tantalum arsenide (TaAs) (Pnma) was studied in r2SCAN, where its density equals 11.92 g/cm³, its mean distance to the nearest neighbour equals 2.569 Å, its lattice constant a equals 6.260 Å, its lattice constant b equals 3.514 Å, its lattice constant c equals 6.482 Å and its mean distance from the Ta site to its 6 nearest neighbours equals 2.671 Å. Ti3Ni3PtSb4 (Cm) (using the Ti3Ni3PtBi4 cell parameters) was studied in GW (G₀W₀@r²SCAN), where its calculated smallest direct gap equals 1.077 eV. CaGeAs2 (I-42d) was studied in MACE-MPA-0 (machine-learned potential), where its energy of formation equals -0.48 eV/atom. EuCuAs (P4/nmm) was studied in HSE06, where its density of states within about 0.2 eV of the Fermi level equals 0.093 states/eV per atom, its spin polarisation near the Fermi level equals 81.70 % and its largest spin moment on one atom equals 6.700 μB. Measurements on EuCuAs (hexagonal BeZrSi-type, P63/mmc) find an ordered moment of 6.95 μB (for Eu, 1.5 K, powder neutron diffraction). bromine (Br) (Cmce) was studied in HSE06+D3(BJ), where its calculated smallest direct gap equals 2.615 eV. CrTi3C2N2 (P3m1) was studied in PBEsol, where its energy of formation equals -0.83 eV/atom. Within r²SCAN+D3(BJ), VHfTaS6 (R-3) (R-3 chemical order, 100% hetero-pairs) is found to have a density of states within about 0.4 eV of the Fermi level of 0.362 states/eV per atom, a spin polarisation near the Fermi level of 94.70 %, a largest spin moment on one atom of 1.756 μB and an energy relative to the R3 order of 0.294 meV/atom. Within PBEsol, Ta4VPd (Amm2) is found to have a density of states within about 0.2 eV of the Fermi level of 0.893 states/eV per atom. Cr (Im-3m) (+1% biaxial strain in the (001) plane, other dimensions held) was studied in PET-MAD-S 1.6 (machine-learned potential), where its energy relative to the unstrained cell equals 3.074 meV/atom and its mean in-plane stress, positive in tension equals 4.164 GPa. KScS2 (P63/mmc) was studied in PBEsol, where its volume equals 22.2 Å³/atom. In the lab, KScS2 (R-3m) shows a volume of 22.76 Å³/atom (292 K, diffraction). Fe5Sn (C2/m) (no spin) was studied in r2SCAN, where its density of states within about 0.2 eV of the Fermi level equals 1.482 states/eV per atom and its energy relative to the ferromagnetic start equals 903.3 meV per Fe atom. RhNi4 (I4/mmm) (biaxially strained by -2% in the (001) plane) was studied in PBEsol (remark: doubtful: the k-mesh, or the interpolation on it, may be too coarse), where its magnetocrystalline anisotropy (positive for an easy axis) equals -0.006 meV/atom and its magnetocrystalline anisotropy per volume (positive for an easy axis) equals -0.092 MJ/m³.